Ag5CuGaSn (Pmm2) (+1.5% uniaxial strain along [100]) was studied in CHGNet 0.3.0 (machine-learned potential), where its volume equals 17.8 Å³/atom.
Within PBE+D3(BJ), MgZn6O7 (Imm2) (+1% biaxial strain in the (001) plane) is found to have a volume of 12.2 Å³/atom.
In the lab, AgAsSe2 (R-3m) at ambient pressure shows a volume of 22.54 Å³/atom (diffraction). AgAsSe2 (R-3m) (at 2 GPa) was studied in DFT (PBEsol), where its volume equals 20.1 Å³/atom.
CoNiAl3 (R3m) (-1% biaxial strain in the (0001) plane) was studied in PET-OMat-S (machine-learned potential), where its volume equals 13.4 Å³/atom.